DFT results

formula & symmetry & case & method & remark & result & measured \\
\hline
zinc-blende AlAs & F-43m & - & GW (G0W0 from r²SCAN) & - & calculated VBM–CBM gap 2.24 eV & band gap = 2.16 eV \\
CaPbCl$_4$ & P4/mmm & - & r2SCAN meta-GGA & - & volumetric mass density 4.009 g/cc; mean NN distance 2.944 angstrom; lattice parameter a 4.838 angstrom; unit cell dimension c 6.885 angstrom; average nearest-neighbor distance at the 8-coordinate Ca site 2.931 angstrom & - \\
Sr$_2$CaLaIr & P4/mmm & - & DFT (PBEsol) & - & ρλ perpendicular to the c-axis 24.01 10⁻¹⁶ Ω m²; product of resistivity and electron mean free path along the c direction 28.86 10⁻¹⁶ Ω m²; Poisson's ratio (Voigt–Reuss–Hill average) 0.277; v$_L$ (polycrystal) 3.498 km/s; transverse acoustic velocity v$_T$ in polycrystalline form 1.944 km/s; Debye temperature Θ$_D$ from the average sound velocity 190.5 K & - \\
RbBaSrO$_6$I & R3 & - & r2SCAN meta-GGA & - & V/N 18.4 A^3/atom & - \\
Ti$_2$S & P6$_3$/mmc & - & r2SCAN meta-GGA & - & N(E) within ~0.2 eV of E$_F$ 0.691 states/eV per atom & - \\
CaPb$_2$SnTe$_4$ & P4/mmm & -1.2% biaxial strain in the (001) plane & r2SCAN meta-GGA & - & ε$_{zz}$ (z normal to the (001) plane) 0.172 % & - \\
ordered AgBr$_{0.2}$I$_{0.8}$ & I4/mmm & -1% biaxial strain in the (110) plane & DFT (PBEsol) & - & strain energy E$_s$ 1.346 meV/atom; direction-averaged in-plane stress σ$_{ip}$ (positive for tension) -0.854 GPa & - \\
AgZn$_2$Ga & R3m & +3.38% shear strain between [1-100] and [11-20] & r2SCAN meta-GGA & - & minimum optical phonon frequency ω$_{min}$ at the Γ point (imaginary modes negative) 52.76 cm⁻¹ & - \\
TiMo$_5$Ge$_2$ & P-4m2 & - & MS-B86bl & - & enthalpy of formation -0.31 eV per atom & - \\
hexagonal La2O3 & P-3m1 & -1% uniaxial strain along [1-100] & r2SCAN meta-GGA & - & minimum optical phonon frequency ω$_{min}$ at the Γ point (imaginary modes negative) 102.5 cm⁻¹; κ$_l$,avg (300 K) 4.050 W m-1 K-1; κ$_L$ perpendicular to c at 300 K 4.154 W m-1 K-1; lattice thermal conductivity in the c direction at 300 K 3.842 W m-1 K-1; directionally averaged lattice thermal conductivity at 300 K without isotope scattering 4.051 W m-1 K-1 & - \\
LaScO$_4$ & Cm & - & r2SCAN meta-GGA & - & highest phonon frequency at q = 0 for the cell used in the calculation 829.1 cm⁻¹ & - \\
CaPdCuGa & R3m & - & PET-OMAD-S (machine-learned potential) & - & bulk elastic modulus 53 GPa & - \\
Co3NiV2Si6 & Fmm2 & - & r2SCAN meta-GGA & - & enthalpy of formation -0.44 eV per atom & - \\
ordered Zn$_{0.5}$Hg$_{0.5}$Se & Cmmm & - & HSE06 hybrid DFT & doubtful: it includes the strain energy of another functional's geometry & excess enthalpy over a mechanical mixture of P42/mnm HgSe and P42/mnm ZnSe 12.97 meV/atom & - \\
CsO$_4$Br & I4$_1$/amd & - & SG4 & - & V/N 21.1 A^3/atom & volume = 20.42 Å³/atom (diffraction) \\
Sc$_2$AlSi$_2$ & Immm & - & r2SCAN meta-GGA & - & enthalpy of formation -0.74 eV per atom & - \\
AlB2-type NbB2 & P6/mmm & -0.8% biaxial strain in the (10-10) plane & DFT (PBEsol) & without LO-TO splitting & highest Γ-point phonon frequency 842 cm⁻¹ & - \\
GaB$_2$N$_2$P & P3m1 & - & DFT-LDA & - & enthalpy of formation -0.36 eV per atom & - \\
Co$_2$Fe$_3$ & C2/m & +2.4% biaxial strain in the (001) plane & PET-OMat-S (machine-learned potential) & without LO-TO splitting & highest Γ-point phonon frequency 259 cm⁻¹ & - \\
Ta$_5$MoN$_6$ & P-6 & - & PET-OMAD-S (machine-learned potential) & - & minimum optical phonon frequency ω$_{min}$ at the Γ point (imaginary modes negative) 150.9 cm⁻¹ & - \\
La5YMo2O12 & P1 & - & DFT (PBEsol) & not the ground state & total magnetic moment per atom 0.30 μB per atom & - \\
VMo$_2$SiC$_4$ & P3m1 & - & LDA+SOC & doubtful: it includes the strain energy of another functional's geometry & enthalpy of formation 0.31 eV per atom & - \\
TiIrAs & P-62m & - & PET-OMat-S (machine-learned potential) & - & enthalpy of formation -0.64 eV per atom & - \\
GeBi2Te4 & R-3m & -3.6% uniaxial strain along [1-100] & r²SCAN+rVV10 & - & minimum optical phonon frequency ω$_{min}$ at the Γ point (imaginary modes negative) 23.26 cm⁻¹ & - \\
pyrite-type SiO$_2$ & Pa-3 & - & HSE06 hybrid DFT & - & minimum optical phonon frequency ω$_{min}$ at the Γ point (imaginary modes negative) 344.1 cm⁻¹ & - \\
CuHg$_2$ScSe$_4$ & I-4 & - & GW (G0W0 from r²SCAN) & - & calculated VBM–CBM gap 1.01 eV & - \\
Ti$_5$VAl$_2$C$_4$ & P-3m1 & - & MACE-MPA-0 (machine-learned potential) & - & minimum optical phonon frequency ω$_{min}$ at the Γ point (imaginary modes negative) 64.24 cm⁻¹ & - \\
CaAgSeCl & R-3m & +1.5% biaxial strain in the (0001) plane & optB88-vdW & doubtful: it relaxed to a cell whose proportions differ from the given one's by over 8% & V/N 24.1 A^3/atom & - \\
CuAgIn$_2$Se$_2$Te$_2$ & P1 & +0.75% shear strain between [010] and [100] & PBEsol+D3 & doubtful: the gap is so narrow that the bands may be crossed or inverted & calculated smallest direct gap 0.057 eV & - \\
CsKAs$_2$O$_4$ & C2 & - & DFT-LDA & doubtful & electron effective mass 1.18 m_0 & - \\
ordered Ba$_{0.5}$Sr$_{0.5}$Si$_2$ & C222$_1$ & - & PET-OMAD-S (machine-learned potential) & - & bulk elastic modulus 56 GPa & - \\
ZnSnAsSb & R3m & - & HSE06 hybrid DFT & doubtful: it includes the strain energy of another functional's geometry & enthalpy of formation -0.16 eV per atom & - \\